{"formula": "CuGaSTe", "sg": "R3m", "xc": "r2SCAN+D3(BJ)", "remark": "doubtful: the gap is so narrow that the bands may be crossed or inverted", "calculated smallest valence-to-conduction band gap at the same k-point [eV]": 0.682}
{"formula": "Ta₃WSe₆", "sg": "#146", "xc": "HSE06", "remark": "doubtful: the average over energy may be far from the value at the Fermi level itself, and can even change the other way", "D(E) averaged from about 0.2 eV below to about 0.2 eV above E_F [states/eV per atom]": 0.463}
{"formula": "C₁₄H₁₄N₄O₆", "sg": "#2", "xc": "r2SCAN+rVV10", "mean atomic volume [Å3/atom]": 8.6, "lab value": "volume = 9.08 Å³/atom (100 K, diffraction)"}
{"formula": "Ni₂Co₃Cu₃Al₂", "sg": "#6", "xc": "MACE-MPA-0 (machine-learned potential)", "E_f [eV/atom]": 0.04}
{"formula": "ZnV₂O₄", "sg": "#141", "xc": "PBEsol+DMFT", "largest long-lived d-shell local moment in the paramagnetic state [Bohr magnetons]": 1.877, "maximum equal-time d-shell moment [Bohr magnetons]": 2.128}
{"formula": "FrCsMnF₅", "sg": "#47", "case": "on the lattice of FrRbMnF5", "xc": "PBEsol", "remark": "doubtful", "harmonic mean of the directional hole effective masses [mₑ]": 2.097}
{"formula": "ScAgCuAl", "sg": "#216", "xc": "PET-OMat-S (machine-learned potential)", "longitudinal wave velocity of the polycrystalline aggregate [km/s]": 4.816, "polycrystalline transverse sound velocity [km/s]": 2.279, "Debye temperature (elastic) [K]": 299.9}
{"formula": "ZrTaNb₆", "sg": "#38", "xc": "r2SCAN+SOC", "D(E) averaged from about 0.2 eV below to about 0.2 eV above E_F [states/eV per atom]": 1.434}
{"formula": "HfTa₂TiO₈", "sg": "#10", "case": "at 7.5 GPa", "xc": "PBEsol", "D(E) averaged from about 0.4 eV below to about 0.4 eV above E_F [states/eV per atom]": 0.391, "spin polarization near the Fermi level [%]": 36.05, "maximum site-projected spin moment [Bohr magnetons]": 0.533}
{"formula": "Co2Fe2Ni3", "sg": "Cm", "case": "on the lattice of Co2Pd2Ni3", "xc": "r2SCAN", "D(E) averaged from about 0.2 eV below to about 0.2 eV above E_F [states/eV per atom]": 0.901, "spin polarization near the Fermi level [%]": -70.04, "maximum site-projected spin moment [Bohr magnetons]": 3.120}
{"formula": "Mg₂PbH₆", "sg": "#162", "xc": "PBEsol", "elastic stiffness coefficient c13 [GPa]": 29.44, "elastic stiffness coefficient c33 [GPa]": 49.32, "elastic stiffness coefficient c44 [GPa]": 29.64, "VRH Poisson's ratio": 0.294, "longitudinal wave velocity of the polycrystalline aggregate [km/s]": 4.178, "polycrystalline transverse sound velocity [km/s]": 2.257}
{"formula": "C₆H₈N₂O₂", "sg": "#14", "case": "at 1.5 GPa", "xc": "HSE06+D3", "calculated smallest valence-to-conduction band gap at the same k-point [eV]": 3.268}
{"formula": "C₈H₉NO", "sg": "#2", "xc": "SevenNet-0 (machine-learned potential)", "remark": "doubtful: it includes the strain energy of another functional's geometry", "E_f [eV/atom]": -0.26}
{"formula": "MgPb₂ZnS₄", "sg": "#82", "case": "at 4 GPa", "xc": "PBEsol", "mean atomic volume [Å3/atom]": 21.2}
{"formula": "CaGaF5", "sg": "C2/m", "xc": "r2SCAN", "mass per unit volume [g cm⁻³]": 3.377, "average nearest-neighbor distance ⟨d_NN⟩ [Å]": 1.928, "unit cell dimension a [Å]": 7.530, "cell parameter along the b axis [Å]": 8.105, "lattice parameter c [Å]": 3.833, "β (conventional cell) [degrees]": 120.6}
{"formula": "BaSrMnO4", "sg": "I4mm", "xc": "PBEsol", "remark": "doubtful", "CBM effective mass [mₑ]": 0.39}
{"formula": "TiTeSe₂", "sg": "#6", "case": "+3.6% uniaxial strain along [100]", "xc": "r2SCAN+D3(BJ)", "mean atomic volume [Å3/atom]": 23.7}
{"formula": "CrPd₁₂", "sg": "#204", "xc": "PBEsol", "remark": "not the ground state", "frequency of the lowest Γ-point optical mode (negative values denote imaginary frequencies) [1/cm]": 77.59}
{"formula": "LuB12", "sg": "Fm-3m", "xc": "PET-OMat-S (machine-learned potential)", "remark": "without LO-TO splitting", "highest optical phonon frequency at Γ [1/cm]": 1047, "lab value": "highest zone-centre phonon = 1060 cm⁻¹ (single crystal, Raman scattering)"}
{"formula": "In₂Al₄As₅Sb", "sg": "#156", "xc": "PET-OMAD-S (machine-learned potential)", "Voigt–Reuss–Hill shear modulus [GPa]": 28.77, "modulus of elasticity (Hill average) [GPa]": 74.22, "elastic stiffness coefficient c11 [GPa]": 102.6, "elastic stiffness coefficient c12 [GPa]": 39.28, "elastic stiffness coefficient c13 [GPa]": 33.27, "elastic stiffness coefficient c33 [GPa]": 112.9}
{"formula": "CrTiF₅", "sg": "#71", "xc": "r2SCAN", "mean atomic volume [Å3/atom]": 13.8}
{"formula": "Mo₃Se₂S₂", "sg": "#12", "xc": "BEEF-vdW", "remark": "doubtful: it includes the strain energy of another functional's geometry", "E_f [eV/atom]": -0.48}
{"formula": "Pb2SnSiP4", "sg": "I-4", "xc": "r2SCAN", "remark": "doubtful: the cell is unstable against strain in DFT", "elastic stiffness coefficient c11 [GPa]": 114.2, "elastic stiffness coefficient c12 [GPa]": 57.42, "elastic stiffness coefficient c13 [GPa]": 40.06, "elastic stiffness coefficient c33 [GPa]": 35.92, "elastic stiffness coefficient c44 [GPa]": 20.69}
{"formula": "Ge₆SnSi₃C₆", "sg": "#6", "xc": "TASK", "remark": "doubtful", "harmonic mean of the directional hole effective masses [mₑ]": 0.351}
{"formula": "MnNi5Cu2", "sg": "I4/mmm", "case": "at 4 GPa", "xc": "r2SCAN", "magnetic moment per atom [μ_B/atom]": 0.79}
{"formula": "Cl₃F", "sg": "#36", "xc": "HSE06+D3", "calculated smallest valence-to-conduction band gap at the same k-point [eV]": 4.580, "harmonic mean of the directional hole effective masses [mₑ]": 4.989}
{"formula": "C₆H₈Br₄Hg₂N₂", "sg": "#2", "case": "on the lattice of C6H8Cl4Hg2N2", "xc": "rVV10", "CBM effective mass [mₑ]": 0.95}
{"formula": "YAlTa2O8", "sg": "I-4", "xc": "TPSS", "calculated smallest valence-to-conduction band gap at the same k-point [eV]": 3.585}
{"formula": "BiN₂F₅", "sg": "#71", "case": "+1.5% biaxial strain in the (100) plane", "xc": "G0W0+BSE", "binding energy of the first direct exciton [eV]": 3.753, "energy of the first bright exciton [eV]": 3.706, "real part of the complex refractive index at 589 nm with excitonic effects": 1.446}
{"formula": "MgYPd4SnPb", "sg": "C2/m", "xc": "PBEsol", "mean atomic volume [Å3/atom]": 18.1}
{"formula": "zinc metaborate", "sg": "#87", "xc": "r2SCAN0", "calculated smallest valence-to-conduction band gap at the same k-point [eV]": 7.074}
{"formula": "RuAl₅", "sg": "#123", "xc": "HSE06", "remark": "doubtful: it includes the strain energy of another functional's geometry", "E_f [eV/atom]": -0.30}